Crystal	Symmetry	Case	Method	Remark	Result	experiment
Ge2CO6	C2	-	r2SCAN meta-GGA	-	hole effective mass (harmonic mean over directions) 3.585 m0	-
Sc4InN5	R-3m	-	DFT (PBEsol)	-	hole effective mass (harmonic mean over directions) 0.382 m0	-
NaLi2CuTiSe4	P-42m	-	DFT (PBEsol)	-	hole effective mass (harmonic mean over directions) 1.062 m0	-
ordered Ge0.5Si0.5O2	P-3m1	-	r2SCAN meta-GGA	doubtful	hole effective mass (harmonic mean over directions) 1.941 m0	-
InAgTi2O6	I-42m	-	MS2	-	hole effective mass (harmonic mean over directions) 2.160 m0	-
ordered Na0.5Li0.5TaO3	Pmm2	-	DFT (PBEsol)	doubtful	hole effective mass (harmonic mean over directions) 1.692 m0	-
Cs3NbO8	I-42m	-	DFT (PBE)	doubtful	hole effective mass (harmonic mean over directions) 4.905 m0	-
rock salt BaSe	-	under 1 GPa pressure	DFT (PBEsol)	-	hole effective mass (harmonic mean over directions) 0.453 m0; temperature of fusion (T_fus) 2289 K	BaSe (Fm-3m) at ambient pressure: melting point = 2053 K
Sc3Ga2AlN6	Cm	-	r²SCAN+D3(BJ)	-	hole effective mass (harmonic mean over directions) 0.651 m0	-
gamma-Sn3N4	-	-	GLLB-SC	doubtful	hole effective mass (harmonic mean over directions) 0.955 m0	-
scheelite-type NaReO4	-	under biaxial strain of +3.6% in the (001) plane, other dimensions fixed	WC	doubtful	hole effective mass (harmonic mean over directions) 3.640 m0	-
GaAlBP3	P3m1	-	DFT (PBEsol)	-	hole effective mass (harmonic mean over directions) 0.274 m0; G_VRH 59.99 GPa; modulus of elasticity (Hill average) 149.8 GPa; second-order elastic constant C11 173.8 GPa; second-order elastic constant C12 52.04 GPa	-
PbFe2ZrO6	R3	-	DFT (PBE)	doubtful	hole effective mass (harmonic mean over directions) 1.870 m0	-
HfGeSi2O8	Pm	-	DFT (PBE)	-	hole effective mass (harmonic mean over directions) 1.641 m0	-
ordered Hf0.5Ti0.5O2	Pmmm	-1.5% axial strain in the [010] direction	rSCAN	-	hole effective mass (harmonic mean over directions) 2.032 m0; total energy per atom referenced to zero strain 3.940 meV per atom; σ_uniaxial (tensile > 0) -6.764 GPa	-
Sc3InN4	C2/m	-	revTPSS	-	hole effective mass (harmonic mean over directions) 0.421 m0	-
ordered Hf0.5Zr0.5I2Cl2	P2	with the lattice vectors of HfZrBr4Cl4	GLLB-SC	doubtful	hole effective mass (harmonic mean over directions) 0.753 m0	-
wurtzite SiC	-	-	DFT (PBEsol)	-	hole effective mass (harmonic mean over directions) 0.733 m0; G_VRH 184.7 GPa; modulus of elasticity (Hill average) 433.8 GPa; second-order elastic constant C11 503.5 GPa; second-order elastic constant C12 110.3 GPa	SiC (phase not stated): shear modulus = 170 GPa (ceramic, sintered plate, average of nine points, ultrasonic pulse-echo), Young's modulus = 450 GPa (bulk form); SiC (α, P63mc): hole mass = 1 m_e (weighted average)
ordered ZnTe0.75S0.25	Cc	P1 ordered phase, 42% dissimilar pairs	PBE+D3(BJ)	-	hole effective mass (harmonic mean over directions) 0.248 m0	-
ordered Ge0.25Si0.75	Cm	+2% axial strain in the [001] direction	RPBE	-	hole effective mass (harmonic mean over directions) 0.259 m0	-
Sr2SnZrO6	Fm-3m	-	SCAN	-	hole effective mass (harmonic mean over directions) 1.218 m0	-
CaMgCd2Cl8	P2/m	+3.38% shear strain between [010] and [100]	optB88-vdW	doubtful	hole effective mass (harmonic mean over directions) 1.364 m0	-
ordered Mg0.5Zn0.5HF	Cmmm	-	DFT (PBEsol)	-	hole effective mass (harmonic mean over directions) 0.720 m0	-
Hf2ZrSnO8	P-42m	-	mBJ	doubtful	hole effective mass (harmonic mean over directions) 2.401 m0	-